Calculated properties

Crystal & Symmetry & Case & experimental value & Functional & Remark & Result \\
\hline
Fe2RhCoAl4 & P4/mmm & - & - & DFT-PBE & - & density 6.478 g/cm³; mean distance to the nearest neighbour 2.490 Å; lattice constant a 5.829 Å; lattice constant c 2.878 Å; mean distance from the Fe site to its 8 nearest neighbours 2.514 Å \\
Ti$_{2}$BiScO$_{6}$ & P4/mmm & - & - & DFT-PBEsol & - & density 6.404 g/cm³; mean distance to the nearest neighbour 2.085 Å; lattice constant a 5.488 Å; lattice constant c 3.837 Å; mean distance from the Ti site to its 6 nearest neighbours 1.935 Å \\
Ti$_{2}$Nb$_{3}$N$_{5}$ & I4/mmm & - & - & DFT-PBEsol & - & density 7.337 g/cm³; mean distance to the nearest neighbour 2.129 Å; lattice constant a 3.053 Å; lattice constant c 21.58 Å; mean distance from the Nb site to its 6 nearest neighbours 2.175 Å \\
MoSb & P63/mmc & - & - & DFT-PBEsol & - & density 8.657 g/cm³; lattice constant a 4.311 Å; lattice constant c 5.189 Å \\
B$_{3}$NAs$_{2}$ & Imm2 & - & - & DFT (r2SCAN) & - & density 5.010 g/cm³; mean distance to the nearest neighbour 1.763 Å; lattice constant a 3.144 Å; lattice constant b 9.381 Å; lattice constant c 4.412 Å; mean distance from the N site to its 4 nearest neighbours 1.688 Å \\
TiO$_{2}$-II & - & - & density 4.329 g/cm³ (TiO2 II (α-PbO2 type)), a = 4.531, b = 5.501, c = 4.906 Å (powder, on the paper's own axes) & DFT-PBEsol & - & density 4.348 g/cm³; mean distance to the nearest neighbour 1.871 Å; lattice constant a 4.541 Å; lattice constant b 5.498 Å; lattice constant c 4.886 Å; mean distance from the Ti site to its 6 nearest neighbours 1.967 Å \\
RuMnVTi & P4mm & - & - & DFT-PBEsol & - & density 8.255 g/cm³; mean distance to the nearest neighbour 2.522 Å; lattice constant a 2.941 Å; lattice constant c 5.926 Å; mean distance from the Ru site to its 14 nearest neighbours 2.744 Å \\
Co$_{2}$Mo & Fd$\bar{3}$m & - & - & DFT-PBEsol & - & density 10.18 g/cm³; mean distance to the nearest neighbour 2.443 Å; lattice constant a 6.534 Å; mean distance from the Mo site to its 16 nearest neighbours 2.739 Å \\
In$_{2}$Co$_{2}$AgAu & P$\bar{6}$m2 & - & - & DFT-PBE & not the ground state & density 10.45 g/cm³; mean distance to the nearest neighbour 2.624 Å; lattice constant a 4.627 Å; lattice constant c 5.588 Å; mean distance from the Co site to its 14 nearest neighbours 2.985 Å \\
SeMoO6 & P6/mmm & - & - & DFT-PBEsol & - & density 4.109 g/cm³; mean distance to the nearest neighbour 1.846 Å; lattice constant a 7.175 Å; lattice constant c 7.367 Å; mean distance from the Se site to its 6 nearest neighbours 1.867 Å \\
ordered Zr$_{0.5}$Ti$_{0.5}$C & P4/mmm & - & - & DFT-PBEsol & - & density 5.922 g/cm³; mean distance to the nearest neighbour 2.246 Å; lattice constant a 3.191 Å; lattice constant c 4.492 Å; mean distance from the Ti site to its 6 nearest neighbours 2.253 Å \\
Pd$_{3}$Ca$_{2}$Ba$_{2}$ZnO$_{8}$ & P4/mmm & - & - & DFT-PBEsol & - & density 5.859 g/cm³; mean distance to the nearest neighbour 2.113 Å; lattice constant a 3.962 Å; lattice constant c 15.66 Å; mean distance from the Zn site to its 2 nearest neighbours 1.756 Å \\
WNbSi2 & Immm & - & - & DFT-PBEsol & - & density 9.333 g/cm³; mean distance to the nearest neighbour 2.545 Å; lattice constant a 3.369 Å; lattice constant b 4.583 Å; lattice constant c 7.672 Å; mean distance from the W site to its 12 nearest neighbours 2.794 Å \\
vacancy-ordered double perovskite ZrRb$_{2}$Cl$_{6}$ & - & - & density 2.94 g/cm³ (298 K), a = 10.2 Å (K2PtCl6 type (J1_1)) & DFT (r2SCAN) & - & density 2.979 g/cm³; mean distance to the nearest neighbour 2.723 Å; lattice constant a 10.19 Å; mean distance from the Zr site to its 6 nearest neighbours 2.472 Å \\
AlInAsP & P3m1 & - & - & DFT-PBE & - & density 4.135 g/cm³; mean distance to the nearest neighbour 2.500 Å; lattice constant a 4.108 Å; lattice constant c 6.806 Å; mean distance from the P site to its 4 nearest neighbours 2.499 Å \\
ordered In$_{0.25}$Al$_{0.75}$P & Pm & - & - & DFT (r2SCAN) & - & density 3.062 g/cm³; mean distance to the nearest neighbour 2.384 Å; lattice constant a 6.469 Å; lattice constant b 3.931 Å; lattice constant c 6.818 Å; β of the conventional cell 90.06 ° \\
VMnAs & P4/nmm & +0.75% biaxial strain in the (100) plane & - & DFT-PBEsol & doubtful: the cells may differ in a second way, such as a distortion that only some of them made, so their differences needn't come from the stated change & density 7.437 g/cm³; mean distance to the nearest neighbour 2.461 Å; shortest distance from V to its first shell of neighbours 2.511 Å; longest distance from V to its first shell of neighbours 2.781 Å; strain normal to the (100) plane -1.541 % \\
Ti5CoAl10 & P4mm & - & - & DFT (r2SCAN) & - & density 3.877 g/cm³; mean distance to the nearest neighbour 2.713 Å; lattice constant a 3.886 Å; lattice constant c 16.11 Å; mean distance from the Co site to its 12 nearest neighbours 2.693 Å \\
Nb$_{2}$WZrHfN$_{5}$ & Imm2 & - & - & DFT-PBE & - & density 10.56 g/cm³; mean distance to the nearest neighbour 2.193 Å; lattice constant a 3.128 Å; lattice constant b 4.414 Å; lattice constant c 16.16 Å; mean distance from the W site to its 6 nearest neighbours 2.226 Å \\
W$_{3}$NbS$_{4}$Se$_{4}$ & P3m1 & - & - & PBE+D3(BJ) & - & density 7.979 g/cm³; mean distance to the nearest neighbour 2.465 Å; lattice constant a 3.250 Å; lattice constant c 24.76 Å; mean distance from the Nb site to its 6 nearest neighbours 2.508 Å \\
TiHfSr$_{2}$O$_{6}$ & I4/m & - & - & DFT-PBEsol & - & density 6.549 g/cm³; mean distance to the nearest neighbour 2.095 Å; lattice constant a 5.599 Å; lattice constant c 8.050 Å; mean distance from the Hf site to its 6 nearest neighbours 2.064 Å \\
Mg$_{2}$PI & P3m1 & - & - & DFT-PBE & - & density 3.345 g/cm³; mean distance to the nearest neighbour 2.663 Å; lattice constant a 4.056 Å; lattice constant c 7.194 Å; mean distance from the I site to its 4 nearest neighbours 3.032 Å \\
ordered Sc$_{0.5}$Ga$_{0.5}$N & Pmmn & - & - & DFT-PBE & - & density 5.542 g/cm³; mean distance to the nearest neighbour 2.154 Å; lattice constant a 3.114 Å; lattice constant b 4.490 Å; lattice constant c 6.115 Å; mean distance from the Ga site to its 6 nearest neighbours 2.179 Å \\
Na$_{2}$PNO$_{6}$ & Pm & - & - & DFT-PBEsol & - & density 2.235 g/cm³; mean distance to the nearest neighbour 1.560 Å; lattice constant a 3.290 Å; lattice constant b 5.511 Å; lattice constant c 7.679 Å; β of the conventional cell 94.02 ° \\
ZnAgIn$_{2}$ & Fm$\bar{3}$m & - & - & DFT-PBE & - & density 7.604 g/cm³; mean distance to the nearest neighbour 3.057 Å; lattice constant a 7.060 Å; mean distance from the In site to its 8 nearest neighbours 3.057 Å \\
HfWS$_{4}$ & P$\bar{6}$m2 & - & - & PBE+D3(BJ) & - & density 7.066 g/cm³; mean distance to the nearest neighbour 2.475 Å; lattice constant a 3.320 Å; lattice constant c 12.07 Å; mean distance from the Hf site to its 6 nearest neighbours 2.506 Å \\
MnCdS$_{2}$ & R3m & - & - & DFT-PBEsol & not the ground state & density 4.200 g/cm³; mean distance to the nearest neighbour 2.415 Å; lattice constant a 4.027 Å; lattice constant c 19.55 Å; shortest distance from Cd to another atom 2.510 Å \\
MgAuGa & I-4m2 & - & - & DFT-PBEsol & - & density 7.716 g/cm³; mean distance to the nearest neighbour 2.622 Å; lattice constant a 4.966 Å; lattice constant c 5.078 Å; mean distance from the Au site to its 6 nearest neighbours 2.706 Å \\
NbLi$_{3}$S$_{2}$Te$_{2}$ & Cmm2 & - & - & DFT-PBEsol & - & density 3.486 g/cm³; mean distance to the nearest neighbour 2.422 Å; lattice constant a 8.223 Å; lattice constant b 8.502 Å; lattice constant c 5.901 Å; mean distance from the Li site to its 2 nearest neighbours 2.447 Å \\
ZrNbSe4 & P-3m1 & - & - & PBE+D3(BJ) & - & density 6.195 g/cm³; mean distance to the nearest neighbour 2.640 Å; lattice constant a 3.579 Å; lattice constant c 24.16 Å; mean distance from the Nb site to its 6 nearest neighbours 2.622 Å \\
La4C2N5 & C2/m & - & - & DFT-PBEsol & - & density 6.951 g/cm³; mean distance to the nearest neighbour 1.903 Å; lattice constant a 12.22 Å; lattice constant b 3.721 Å; lattice constant c 8.916 Å; β of the conventional cell 130.1 ° \\
NaCs$_{2}$I$_{3}$ & P$\bar{3}$m1 & - & - & DFT-PBEsol & - & density 3.931 g/cm³; mean distance to the nearest neighbour 3.553 Å; lattice constant a 5.043 Å; lattice constant c 12.84 Å; mean distance from the I site to its first shell of neighbours 3.553 Å \\